First-principles data

Formula, Space group, Case, Theory, Remark, Result, measured
rubidium scandium sulfide (RbScS2), P6_3/mmc, -, LMBJ, -, average electron effective mass 0.96 m0, -
Pd5NiGe4, Pm, -0.75% uniaxial strain along [100], PBEsol, -, V/N 15 Å^3/atom, -
ruthenium nickel germanide (Ru4NiGe5), C2/m, -, PBEsol, -, average distance from the Ge site to its 14 nearest neighbors 2.763 Å, -
nickel titanium oxide (Ni2Ti3O8), C2/m, -, PBEsol, -, V/N 10 Å^3/atom, -
Cs2FeBrF6, I4/mmm, +2.4% uniaxial deformation along [110], HSE12, -, calculated band gap 3.7 eV, -
Mg-Cu-Ga compound Mg4CuGa, I422, -, mBEEF, -, spectral reflectance at 589 nm 82.83 %; RI at 589 nm 1.418; optical constant k at λ = 589 nm 5.214; RI at 193 nm 0.310; optical constant k at λ = 193 nm 1.654, -
Mg3Cu4Sn, I4/mmm, on the lattice of Mg3Cu4Al, PBEsol, -, average DOS within approximately ±0.2 eV of the Fermi level 0.257 states/eV per atom, -
barium tantalum chromium oxide (Ba3Ta2CrO9), C2/m, -, PBE+U, -, V/N 14 Å^3/atom, -
barium strontium tungsten oxide (BaSrW2O8), I-4, -, PBEsol, -, calculated minimum direct energy gap 4.439 eV, -
CSe2, Pa-3, at 2 GPa, HSEsol, -, calculated band gap 2.7 eV, -
Hf4NbS8Te2, P3m1, -, rVV10, -, E_form -1.4 eV/atom, -
hafnium indium phosphide (Hf2InP), P6_3/mmc, -, LDA, doubtful: it includes the strain energy of another functional's geometry, E_form -0.8 eV/atom, -
Cu-Ga-Sn compound Cu2Ga2Sn, P-3m1, fixed Rh2Ga2Sn cell, PBEsol, -, calculated band gap 0.0 eV, -
La-Pd-In compound La4Pd5In, P4/mmm, -, HSE06, -, average DOS within approximately ±0.2 eV of the Fermi level 0.593 states/eV per atom, -
Sn, Pm-3n, -, r²SCAN, -, V/N 28 Å^3/atom, "Sn (I41/amd): volume = 27.06 Å³/atom (298 K, diffraction)"
iron germanide (Fe5Ge2), Ibam, ε_biax = +2% in the (001) plane, HSE06, -, calculated band gap 0.0 eV, -
Li2ZnGeS4, Aem2, -, PBEsol, doubtful, harmonic average of the effective mass of holes over crystal directions 0.656 m0, -
Cd4Sn3Se2Te5, R3m, fixed Pb4Sn3Se2Te5 cell, PBEsol, -, average nearest-neighbor distance 3.101 Å; average distance from the Cd site to its 6 nearest neighbors 3.094 Å, -
Li2HfF6, P-31m, at 6 GPa, PBEsol, -, V/N 10 Å^3/atom, "Li2HfF6 (P-31m) at ambient pressure: volume = 11.06 Å³/atom (293 K, diffraction)"
LaAuSbBi, Pmm2, "-3% uniaxial strain along [001], other dimensions held", r²SCAN, -, average nearest-neighbor distance 3.066 Å; minimum distance from Bi to its nearest neighbors 2.961 Å; d_max from Bi to its first coordination shell 3.451 Å, -
LiAuAl2Se4, I-42m, -, BLYP, -, bulk modulus 43 GPa, -
lithium silicide (Li8Si), I4/mmm, -, r²SCAN, "doubtful: the k-mesh, or the interpolation on it, may be too coarse", average DOS within approximately ±0.2 eV of the Fermi level 0.283 states/eV per atom, -
Sn2C3Si3, Amm2, -, HSE06, -, average DOS within approximately ±0.2 eV of the Fermi level 0.259 states/eV per atom, -
Zr2PtS4Se2, Cm, -, MVS, -, harmonic average of the effective mass of holes over crystal directions 0.514 m0, -
RaAg2SiS4, I222, fixed RaAg2SiSe4 cell, PBE0, -, calculated band gap 2.7 eV, -
NaSbF6, Fm-3m, -, WC, doubtful, harmonic average of the effective mass of holes over crystal directions 5.577 m0, -
Sr3HfTiMnO9, P3m1, on the lattice of Ba3HfTiMnO9, mBJ, doubtful, average electron effective mass 1.15 m0, -
BeCdSi2As4, I-4, -, PBEsol, -, E_form -0.1 eV/atom, -
CoCu4Al2, R-3m, -, SevenNet-0 (machine-learned potential), -, E_form -0.1 eV/atom, -
barium strontium gallium hydride (BaSrGa2H10), Imm2, -, r²SCAN, -, average electron effective mass 0.36 m0, -
Cu4Al2InBS8, C2, ε_biax = +1% in the (001) plane, r²SCAN, -, lattice constant a 7.496 Å; b-axis lattice constant 10.45 Å; length of lattice vector c 7.395 Å; crystal density 3.960 g/cm³; average nearest-neighbor distance 2.190 Å; minimum distance from Cu to its nearest neighbors 2.276 Å, -
BaSr2CaMg4Co4Ga8, I4/mmm, -, HSEsol, -, calculated band gap 0.0 eV, -